Benchmark for K2ZrSi2O7 (P21/c)

Density. Calculations give 3.32 g/cm³ with r2SCAN meta-GGA. Measurements give 3.28 g/cm³ (monoclinic, single crystal, X-ray density, X-ray diffraction).

Volume. Calculations give 14.05 Å³/atom with r2SCAN meta-GGA. Experiment gives 14.20 Å³/atom (diffraction).